Simulation summary

Crystal & Symmetry & Case & Theory & Cell volume per atom [Å^3/atom] & measured \\
\hline
monoclinic CuZr$_{2}$MoN$_{4}$ & No. 5 & - & r²SCAN & 12.4 & - \\
orthorhombic AgCrVO$_{4}$ & No. 28 & - & r2SCAN+U & 11.1 & - \\
triclinic CrSi$_{3}$ & No. 2 & - & r²SCAN & 14.0 & - \\
monoclinic Sc$_{2}$Ge$_{2}$Te$_{5}$ & No. 12 & - & r2SCAN+rVV10 & 28.8 & - \\
rhombohedral Ti$_{5}$VCrBi & No. 160 & - & r²SCAN & 17.1 & - \\
tetragonal YPd$_{3}$Bi$_{3}$ & No. 129 & - & r2SCAN+rVV10 & 23.2 & - \\
triclinic HoTi$_{2}$Al & No. 2 & NM calculation & r²SCAN & 20.3 & - \\
Sr4CaSi2 & C2/c & - & r²SCAN & 35.9 & - \\
Ga2Sn2O5 & Pbcn & - & r2SCAN+rVV10 & 13.9 & - \\
orthorhombic Zn$_{3}$TiO$_{5}$ & No. 29 & - & r²SCAN & 11.2 & - \\
beta-BiFeO$_{3}$ & - & - & HSE06 & 11.9 & BiFeO3 (R3c): volume = 12.47 Å³/atom (295 K, diffraction) \\
triclinic CaC$_{2}$ & No. 2 & - & r²SCAN & 14.6 & CaC2 (Pn-3m): volume = 15.68 Å³/atom (diffraction) \\
triclinic La$_{2}$SbO$_{5}$ & No. 2 & - & r2SCAN+rVV10 & 15.6 & - \\
InGaV2O6 & P-6m2 & - & r2SCAN+U & 11.4 & - \\
cubic Hf$_{3}$NbH$_{8}$ & No. 221 & - & r²SCAN & 8.5 & - \\
trigonal ZnGaAlAs$_{2}$S & No. 156 & - & HSE06 & 22.0 & - \\